{"formula": "ferroelectric LiTaO3", "sg": "R3c", "xc": "HSE06", "energy of formation [eV per atom]": -2.80, "experimental value": "formation enthalpy = -1416 kJ/mol (rhombohedral, powder, 298 K, oxide melt solution calorimetry with thermochemical cycle)"}